monoclinic Se$_2$I (C2/m) | PBEsol+D3 | cell volume per atom 30.1 Å³/atom
rhombohedral Pb$_4$N$_2$BrI (R-3m) | MACE-MPA-0 (machine-learned potential) | E$_{form}$ 0.06 eV atom⁻¹
chalcopyrite AgAlS2 (I-42d), +2% biaxial strain in the (100) plane, other dimensions held | HSE | theoretical band-gap energy 3.02 eV [observed: AgAlS2 (I-42d): band gap = 3.19 eV (the energy of the direct band-edge exciton, at 300 K, by thermoreflectance spectroscopy, on a single crystal)]
monoclinic As$_4$Se$_2$S$_3$ (C2/c), uniaxially strained by -1.2% along [100] | r2SCAN+rVV10 | lowest photon energy hν with α ≥ 10 μm⁻¹ 1.743 eV | reflectance at 589 nm 35.85 % | index of refraction n for 589 nm light 3.731 | index of refraction n for 193 nm light 1.966 | extinction coefficient k at 193 nm 1.802
triclinic C$_{22}$H$_{24}$S$_2$ (P-1), pressurized to 1 GPa | PET-OMat-S+D3(BJ) (machine-learned potential) | cell volume per atom 8.5 Å³/atom [observed: C22H24S2 (P-1) at ambient pressure: volume = 9.79 Å³/atom (300 K, diffraction)]
K2PbF2I4 (I4/mmm) | HSE | conduction-band effective mass 0.41 m_0
tetragonal Cu$_2$Bi$_2$O$_2$SSe (P4mm) | rev-vdW-DF2 | hole effective mass (harmonic mean over directions) 0.601 m_0
rhombohedral Y$_3$ScO$_6$ (R3), +1.6% [0001] uniaxial strain, lateral dimensions fixed | r2SCAN+D3(BJ)-ATM (remark: doubtful) | hole effective mass (harmonic mean over directions) 2.538 m_0